Computed values

According to DFT-PBEsol, Co3Pd in R-3m (-2% biaxial strain in the (0001) plane) has a lattice parameter a of 2.505 angstrom, a c-axis lattice parameter of 24.94 angstrom, a ρ of 10.41 g/cm^3, a ⟨d_NN⟩ of 2.448 angstrom, a distance from palladium to the closest atom in its first coordination shell of 2.505 angstrom and a longest Pd–neighbour distance in the first coordination sphere of 2.638 angstrom. According to r2SCAN+D3(BJ), CuBiSCl2 in Cmcm has a lattice parameter a of 4.010 angstrom, a lattice constant b of 12.55 angstrom, a c-axis lattice parameter of 8.473 angstrom, a ρ of 5.846 g/cm^3 and a ⟨d_NN⟩ of 2.543 angstrom. Measurements on CuBiSCl2 (Cmcm) find a = 3.969, b = 12.786, c = 8.597 Å (X-ray diffraction on powder and single crystals, on the paper's own axes).